Calculated properties

BN in F-43m
functional: PBE+rVV10L
mean atomic volume: 6 Å3/atom
experiment: volume 5.91 Å³/atom (diffraction)

hexagonal SrP in P$\bar{6}$2m, #189
functional: PET-OMAD-S (machine-learned potential)
remark: without LO-TO splitting
highest phonon wavenumber at q = 0 (without LO–TO splitting): 418 cm-1

parascandolaite (MgKF$_3$), at a pressure of 6 GPa
functional: PW91
remark: doubtful
orientationally averaged effective hole mass (harmonic average): 2.356 m0

rock-salt TiN in Fm$\bar{3}$m, #225, uniaxial strain ∥ [001]: +3.6%
functional: DFT (PBEsol)
(ρλ)_ab: 5.868 10⁻¹⁶ Ω m²
product of resistivity and electron mean free path along the c direction: 6.218 10⁻¹⁶ Ω m²
energy relative to the unstrained structure: 20.57 meV/atom
uniaxial tensile stress (negative in compression): 17.76 GPa